Simulation summary

[hybrid DFT (HSE06)] wurtzite aluminum arsenide, under 1 GPa pressure: mean atomic volume = 23 A^3/atom [measured: AlAs (F-43m) at ambient pressure: volume = 22.67 Å³/atom (diffraction)]